Calculated properties

| formula | space group | case | observed | theory | calculated E_g [eV] |
|---|---|---|---|---|---|
| cadmium chloride (CdCl2) | R-3m, No. 166 | two-dimensional structure, 1 ML | bulk CdCl2 (R-3m): band gap 6.4 eV (single crystal, near-normal-incidence reflectance) | r2SCAN+D3(BJ) | 4.68 |
| Sc3TiIr4(110) | P4/mmm, No. 123 | 6.6 Å thin film | - | DFT (r2SCAN) | 0.00 |